First-principles data

## Pd₂In₃ (P3̄m1), -2.4% uniaxial strain along [0001]
r2SCAN+SOC results
D(E) averaged from about 0.2 eV below to about 0.2 eV above EF: 0.283 states/eV per atom
strain energy Es: 4.394 meV/atom
σ_uniaxial (tensile > 0): -2.713 GPa

## Hg₂SnGeAs₄ (I4̄)
r2SCAN+rVV10 results
formation energy: -0.01 eV/atom

## NbSn₂PtSe₈ (P2/m)
rVV10 results
remark: without LO-TO splitting
ω_max(Γ): 202 1/cm

## ordered Mg₀.₅Hg₀.₅Se (I4̄2d)
DFT-r2SCAN results
mean atomic volume: 27.8 Å3/atom

## RbPbIrH₆ (P3m1)
DFT-r2SCAN results
theoretical density: 6.312 g/cm^3
mean NN distance: 1.884 angstrom
cell length a: 5.137 angstrom
c-axis lattice parameter: 5.652 angstrom
average of the 9 shortest interatomic distances from the Rb site: 2.879 angstrom

## Cd₃HgZn₃Te₇ (R3m)
DFT-HSE06 results
computed electronic band gap: 1.12 eV

## VW₃ (P4/mmm)
DFT-r2SCAN results
D(E) averaged from about 0.2 eV below to about 0.2 eV above EF: 0.362 states/eV per atom
average Fermi velocity: 7.219 10⁵ m/s
intraband plasma frequency ωp (isotropic average): 6.491 eV
bare in-plane plasma frequency ωp,ab: 6.425 eV
Drude plasma frequency for light polarized along c: 6.620 eV
orientationally averaged ρλ figure of merit: 10.48 10⁻¹⁶ Ω m²

## calcium peroxide (CaO₂) (Pna2₁), -2% biaxial strain in the (001) plane
r2SCAN+D3(BJ)-ATM results
lowest optical-branch frequency at the BZ center (negative for an imaginary mode): 137.3 1/cm
average high-frequency dielectric constant: 3.251
static refractive index n(0) averaged over directions: 1.803
experiment: unstrained CaO2 (tetragonal, I4/mmm): refractive index = 1.895 (at 589 nm)

## MgTl2SiSe4 (I-42m)
CAM-B3LYP results
computed direct band gap: 3.556 eV

## Sc₂InN₃ (P2₁/m)
PET-OMAD-S (machine-learned potential) results
remark: without LO-TO splitting
ω_max(Γ): 622 1/cm

## CsAuF₅ (C2/m)
DFT-PBEsol results
remark: doubtful
mean NN distance: 2.123 angstrom
cell length a: 10.20 angstrom
β (conventional cell): 117.9 degrees
average of the 6 shortest interatomic distances from the Au site: 2.004 angstrom

## ZrNiSi2 (P4mm)
r2SCAN+rVV10 results
formation energy: -0.52 eV/atom

## SnPbGe₄ (Imm2), +4.5% shear strain between [010] and [100]
DFT-PBEsol results
remark: without LO-TO splitting
ω_max(Γ): 268 1/cm

## Mg₄N₂ClI (R3̄m)
DFT-PBEsol results
lowest optical-branch frequency at the BZ center (negative for an imaginary mode): 53.44 1/cm

## TiP-type zirconium monoarsenide
optPBE-vdW results
computed electronic band gap: 0.00 eV
experiment: band gap = 0 eV (metallic, no gap)

## CsLiMnTe₂ (I4̄m2)
HSEsol results
remark: not the ground state
lowest optical-branch frequency at the BZ center (negative for an imaginary mode): 50.60 1/cm